Simulation summary

Compound; Symmetry; System; Functional; Remark; Result; measured
GeSiO4; Cmmm; +1.6% uniaxial strain along [100], other dimensions held; HSE06@PBE; -; computed VBM–CBM gap 4.87 eV; -
cadmium diiodide; -; free-standing 2D crystal; GGA-PBEsol; without LO-TO splitting; highest-frequency Γ mode without LO–TO splitting 147 cm^-1; -
hafnium titanium nitride (HfTi2N3); Immm, orthorhombic; -; SevenNet-0 (machine-learned potential); -; frequency of the lowest Γ-point optical mode (negative values denote imaginary frequencies) 127.8 cm^-1; -
barium titanium tantalum oxide (Ba2TiTaO6); P4/mmm, tetragonal; shear strain of +2.25% between the [100] and [001] directions; SevenNet-0 (machine-learned potential); -; frequency of the lowest Γ-point optical mode (negative values denote imaginary frequencies) 87.84 cm^-1; -
tin lead oxide (SnPbO2); Cmc21, orthorhombic; biaxial ε_∥ = +4.5%, (001) plane; rev-vdW-DF2; -; "E(ε) − E(0) 18.91 meV atom⁻¹; mean in-plane stress (negative in compression) 3.560 GPa"; -
hafnium titanium carbide (HfTiC); R3m, rhombohedral; +1.5% biaxial strain in (10-10), no Poisson relaxation; optB86b-vdW; -; "electronic density of states near the Fermi level (within about 0.2 eV) 0.620 states/eV per atom; average band velocity magnitude at E_F 3.091 10⁵ m/s"; -
lithium aluminium oxide; P41212, tetragonal; -; r2SCAN meta-GGA; -; incompressibility 101 GPa; -
4H-SiC; P63mc; at 5 GPa; GGA-PBE; without LO-TO splitting; highest-frequency Γ mode without LO–TO splitting 916 cm^-1; SiC (3-layer polytype, F-43m) at ambient pressure: highest zone-centre phonon = 795 cm⁻¹ (Raman)
SnSiGe2; I-42d, tetragonal; +2% strain applied along the [001] axis; r2SCAN meta-GGA; -; mean atomic volume 24.9 A^3/atom; -
indium aluminum antimonide (InAlSb2); R3m, rhombohedral; -; r²SCAN+D3(BJ); doubtful: it includes the strain energy of another functional's geometry; energy relative to the F-43m phase 0.24 meV atom⁻¹; -
cesium dichloroiodate; R-3m, rhombohedral; -; SevenNet-0 (machine-learned potential); doubtful: it relaxed to a cell whose proportions differ from the given one's by over 8%; mean atomic volume 38.7 A^3/atom; volume = 35.27 Å³/atom (diffraction)
TiSiC2; P63mc, hexagonal; -; GGA-PBEsol; without LO-TO splitting; highest-frequency Γ mode without LO–TO splitting 791 cm^-1; -